Simulation summary

rhombohedral AlAgS<sub>2</sub> in R-3m, (11-20) surface plane, 12.3 Å thin film | DFT (PBEsol) | calculated minimum direct band gap 1.781 eV [lab value: bulk AlAgS2 (I-42d): band gap = 3.19 eV (single crystal, 300 K, thermoreflectance)]
orthorhombic Cu<sub>2</sub>SiS<sub>3</sub> in Fdd2, (010) surface plane, 11.0 Å thin film | hybrid DFT (HSE06) | calculated minimum direct band gap 2.430 eV [lab value: bulk Cu2SiS3 (Cc): band gap = 2.56 eV (powder)]
tetragonal ordered In<sub>0.5</sub>Ga<sub>0.5</sub>Sb in I-42d, (110) surface plane, 8.9 Å thin film | hybrid DFT (HSE06) | calculated minimum direct band gap 1.442 eV [lab value: bulk In0.5Ga0.5Sb (alloy, F-43m): band gap = 0.43 eV]
tetragonal Sn<sub>3</sub>La<sub>4</sub>Sr<sub>2</sub>O<sub>2</sub> in I4/mmm, (101) surface plane, 9.7 Å thin film | HISS+SOC | calculated minimum direct band gap 0.344 eV
monoclinic ordered W<sub>0.6</sub>Mo<sub>0.4</sub>S<sub>2</sub> in Cm, two-dimensional (2D) nanosheet, 1 monolayer | r2SCAN+D3(BJ)-ATM | calculated minimum direct band gap 1.868 eV
Cs2LiSb in Cmcm, (010) surface, 8.7 Å film | hybrid DFT (HSE06) | calculated minimum direct band gap 0.657 eV
monoclinic fergusonite NbLuO<sub>4</sub>, (110) surface plane, 14.0 Å thin film | hybrid DFT (HSE06) | calculated minimum direct band gap 5.168 eV
orthorhombic TlNa<sub>4</sub>I<sub>5</sub> in Immm, (100) surface plane, 9.1 Å thin film | WC | calculated minimum direct band gap 3.080 eV
orthorhombic AuRbCsP in Ama2 | MS-B86bl | calculated minimum direct band gap 1.169 eV
monoclinic GaFrS<sub>2</sub> in C2/c | hybrid DFT (HSE06) | calculated minimum direct band gap 4.023 eV
Cd3Zn2S2Te3 in Imm2 | hybrid DFT (HSE06) | calculated minimum direct band gap 1.510 eV
Al<sub>2</sub>BAs<sub>3</sub>, film with its surfaces parallel to the (010) planes, roughly 11 angstroms thick, using the ordered phase's crystallographic axes, outermost arsenic atoms replaced by phosphorus | hybrid DFT (HSE06) | calculated minimum direct band gap 1.508 eV
AgZnPO4 in I-4, (100) surface, 12.8 Å film | HSEsol | calculated minimum direct band gap 3.781 eV
monoclinic WMgO<sub>4</sub>, (001) surface plane, 7.4 Å thin film | PBE0@PBE | calculated minimum direct band gap 5.435 eV [lab value: bulk WMgO4 (wolframite, P2/c): band gap = 4.06 eV (direct, optical absorption)]
orthorhombic ordered Mg<sub>0.5</sub>Hg<sub>0.5</sub>Se in Pna2<sub>1</sub>, (100) surface plane, 14.8 Å thin film | hybrid DFT (HSE06) | calculated minimum direct band gap 2.032 eV
tetragonal SnPb<sub>4</sub>S<sub>5</sub> in I4/m, (100) surface plane, 13.9 Å thin film | HISS+SOC | calculated minimum direct band gap 0.423 eV
AgAlO2 in I-42d | TASK | calculated minimum direct band gap 2.137 eV
hexagonal BeNaP in P6<sub>3</sub>/mmc, (11-20) surface plane, 9.2 Å thin film | r2SCAN+D4 | calculated minimum direct band gap 2.120 eV
hexagonal AlGa<sub>2</sub>Sb<sub>3</sub> in P6<sub>3</sub>mc, (10-10) surface plane, 3.7 Å thin film | HISS+SOC | calculated minimum direct band gap 2.134 eV
orthorhombic AlGaNP in Pmc2<sub>1</sub>, (110) surface plane, 6.1 Å thin film | HISS | calculated minimum direct band gap 3.813 eV
In<sub>4</sub>RbI<sub>5</sub>, film with its surfaces parallel to the (100) planes, roughly 11 Å in thickness, corresponding to a {310} face of the cubic parent | DFT-LDA | calculated minimum direct band gap 1.854 eV
orthorhombic ordered PbS<sub>0.6</sub>Se<sub>0.2</sub>Te<sub>0.2</sub> in Imm2 | HISS+SOC | calculated minimum direct band gap 0.227 eV
monoclinic CaKBrI<sub>2</sub> in P2<sub>1</sub>/m, (010) surface plane, 9.2 Å thin film | HISS+SOC | calculated minimum direct band gap 4.953 eV
rhombohedral InCdPS in R3m, (11-20) surface plane, 4.1 Å thin film | DFT (r2SCAN) | calculated minimum direct band gap 2.390 eV
trigonal ZnSrO<sub>2</sub> in P3<sub>1</sub>21, (10-10) surface plane, 11.4 Å thin film | DFT-LDA | calculated minimum direct band gap 2.308 eV [lab value: ZnSrO2 (Pnma): band gap = 3.95 eV (nanostructure, optical absorption edge)]
InSb5Se4Te5 in Cm | HSE06+D3 | calculated minimum direct band gap 0.728 eV
LiBaP in P63/mmc, (11-20) surface, 11.2 Å film | HSEsol | calculated minimum direct band gap 1.263 eV
CsO in Cmce, (110) surface, 15.9 Å film | HSE12s | calculated minimum direct band gap 2.071 eV
hexagonal PdBaO<sub>3</sub> in P6<sub>3</sub>mc, (10-10) surface plane, 19.6 Å thin film | HISS | calculated minimum direct band gap 4.361 eV
Li2HfBr6 in P-31m | HSEsol | calculated minimum direct band gap 4.487 eV
monoclinic SnPbSTe in Cm, (010) surface plane, 6.4 Å thin film | HISS | calculated minimum direct band gap 1.078 eV
monoclinic PbSeO<sub>4</sub>, (001) surface plane, 7.0 Å thin film | HISS+SOC | calculated minimum direct band gap 5.320 eV [lab value: bulk PbSeO4 (P21/c): band gap = 4.3 eV (powder, diffuse reflectance)]